First-principles data

## hexagonal NZr [P63/mmc]
DFT-PBE results
volume: 12 Å3/atom
lab value: NZr (Fm-3m): volume = 11.99 Å³/atom (diffraction)

## monoclinic As3In4Sb [Cm], biaxial ε∥ = +2%, (001) plane
PET-OMat-S (machine-learned potential) results
volume: 32 Å3/atom

## hexagonal CrN [P63/mmc]
DFT-PBE results
volume: 8 Å3/atom
lab value: CrN (Fm-3m): volume = 8.92 Å³/atom (diffraction)

## rhombohedral AlGaP2 [R3m]
DFT-PBE results
volume: 21 Å3/atom

## Zn2Ga2O5 [P63/mmc]
SevenNet-0 (machine-learned potential) results
volume: 11 Å3/atom

## hexagonal Ca2H3O6P [P-62m], +1.2% axial strain in the [0001] direction
DFT-PBEsol results
volume: 10 Å3/atom

## Zr3Al3C5 [P63/mmc], at 6 GPa
DFT (r2SCAN) results
volume: 12 Å3/atom

## B1 CdTe
DFT-PBE results
volume: 29 Å3/atom
lab value: CdTe (F-43m): volume = 34.01 Å³/atom (diffraction)

## WVGe2Si2 [P4mm]
DFT (r2SCAN) results
volume: 14 Å3/atom

## Au2Na [Fd-3m], -1.5% uniaxial strain along [110]
DFT-PBEsol results
volume: 20 Å3/atom
lab value: unstrained Au2Na (Fd-3m): volume = 20.16 Å³/atom (diffraction)

## tetragonal AgBaFTe [P4/nmm]
PET-MAD-S 1.6+D3(BJ) (machine-learned potential) results
volume: 25 Å3/atom

## monoclinic GeSb4Se8Sn [Cm]
DFT-PBE results
volume: 29 Å3/atom

## monoclinic C3Hf2V [C2/m]
DFT-PBE results
volume: 11 Å3/atom

## hexagonal BiIn [P63/mmc]
revPBE results
volume: 32 Å3/atom
lab value: BiIn (P4/nmm): volume = 29.88 Å³/atom (diffraction)

## tetragonal FeGa2Te4 [P-42m], biaxial ε∥ = -1%, (001) plane
DFT-PBE results
volume: 31 Å3/atom

## ZrNb5N6 [Cmmm]
DFT-PBE results
volume: 11 Å3/atom